Measurements on As (R-3m) find a bulk modulus of 41.2 GPa (single crystal, single-crystal X-ray diffraction in helium at room temperature). Within AM05, Reuss's bound, as under hydrostatic pressure, rhombohedral As is found to have an incompressibility of 45 GPa. In experiments on PbBi2S4 (Pnma), the bulk modulus is 43.9 GPa (galenobismutite, single crystal, single-crystal X-ray diffraction). Within AM05, Reuss's bound, as under hydrostatic pressure, PbBi2S4 (space group Pnma) (remark: it relaxed far from the starting structure) is found to have an incompressibility of 27 GPa. In experiments on B4C (R-3m), the bulk modulus is 243 GPa (rhombohedral boron carbide, single crystal, single-crystal synchrotron XRD in diamond anvil cell to 74 GPa). rhombohedral B$_{4}$C was studied in PET-OMAD, Reuss's bound at 300 K, on a structure that the potential relaxed and DFT didn't, where its incompressibility equals 206 GPa. As measured, TiBe12 (I4/mmm) has a bulk modulus of 123 GPa. ThMn12-type TiBe$_{12}$ was studied in revTPSS, where its incompressibility equals 128 GPa.